Simulation summary

According to DFT-r2SCAN, Hg3GeS2F6 (space group C2/m) has a cell volume per atom of 17 Å^3/atom.
At the DFT-r2SCAN level, SnCu6Ge (space group Pmm2) shows a cell volume per atom of 13 Å^3/atom.
According to DFT-r2SCAN, Ag2La5C2 (space group Pbam) has a cell volume per atom of 27 Å^3/atom.
According to DFT-r2SCAN, PuBiNa2S4 (space group P2/m) has a cell volume per atom of 24 Å^3/atom.
At the r²SCAN+rVV10 level, Rb2SeCl4 (space group I4/mmm) shows a cell volume per atom of 32 Å^3/atom.
At the DFT-r2SCAN level, TaVFe4 (space group F-43m) shows a cell volume per atom of 13 Å^3/atom.
According to DFT-r2SCAN, RuAgF5 (space group C2/c) has a cell volume per atom of 16 Å^3/atom.
At the r²SCAN+rVV10 level, C13H19AlCl2N2 (space group C2/c) shows a cell volume per atom of 10 Å^3/atom.
According to DFT-r2SCAN, Eu2PdSi3 (space group P6/mmm) has a cell volume per atom of 21 Å^3/atom. As measured, it has a volume of 21.77 Å³/atom (diffraction).
According to r²SCAN+rVV10, InSrNaI4 (space group Imma) has a cell volume per atom of 41 Å^3/atom.
According to r²SCAN+rVV10, BiRhBa2N (space group P4/mmm) has a cell volume per atom of 28 Å^3/atom.
At the DFT-r2SCAN level, Y2ScIn2 (space group P4/mbm) shows a cell volume per atom of 27 Å^3/atom.
According to r²SCAN+U, NbMnMg30O32 (space group P4/mmm) has a cell volume per atom of 9 Å^3/atom.
According to DFT-r2SCAN, KTlSO4 (space group P21/m) has a cell volume per atom of 18 Å^3/atom.
At the r²SCAN+U level, Ba3Cu2Al2F16 (space group P21) shows a cell volume per atom of 13 Å^3/atom. When Ba3Cu2Al2F16 (P21) is measured, the volume is 13.51 Å³/atom (diffraction).
At the r²SCAN+U level, SnNiTeO6 (space group P-31c) shows a cell volume per atom of 11 Å^3/atom.
At the r²SCAN+rVV10 level, C10H12O2S4W (space group P-1) shows a cell volume per atom of 12 Å^3/atom.
At the r²SCAN+U level, Cu5Mn2O18P4 (space group C2) shows a cell volume per atom of 11 Å^3/atom.
According to r²SCAN+rVV10, Cd2Sr2NaSb3 (space group Pnma) has a cell volume per atom of 30 Å^3/atom.
According to r²SCAN+rVV10, Hf4BTe5 (space group C2/m) has a cell volume per atom of 25 Å^3/atom.
According to r²SCAN+rVV10, C14H14Cl2Sn (space group C2/c) has a cell volume per atom of 11 Å^3/atom.
At the DFT-r2SCAN level, Cu2AgBaF8 (space group I-4) shows a cell volume per atom of 13 Å^3/atom.
At the DFT-r2SCAN level, CoFeMgP2 (space group I-4m2) shows a cell volume per atom of 13 Å^3/atom.
At the DFT-r2SCAN level, LaY2Ni (space group Pnma) shows a cell volume per atom of 28 Å^3/atom.
At the DFT-r2SCAN level, GaZnLa (space group P6_3mc) shows a cell volume per atom of 23 Å^3/atom.
According to DFT-r2SCAN, NpTb2N4 (space group Pbam) has a cell volume per atom of 14 Å^3/atom.
At the DFT-r2SCAN level, Hf6SnBi (space group Pm-3) shows a cell volume per atom of 22 Å^3/atom.
At the r²SCAN+U level, Sn2NpLiBr8 (space group P2/m) shows a cell volume per atom of 34 Å^3/atom.
At the DFT-r2SCAN level, Ga3ZnSr2Ge4 (space group P-4m2) shows a cell volume per atom of 21 Å^3/atom.
At the r²SCAN+U+rVV10 level, MoK2I4Cl2 (space group C2/m) shows a cell volume per atom of 34 Å^3/atom.
At the DFT-r2SCAN level, AuBa2Ge (space group P2_1/m) shows a cell volume per atom of 34 Å^3/atom.
According to DFT-r2SCAN, Pa2OsSi2 (space group Immm) has a cell volume per atom of 19 Å^3/atom.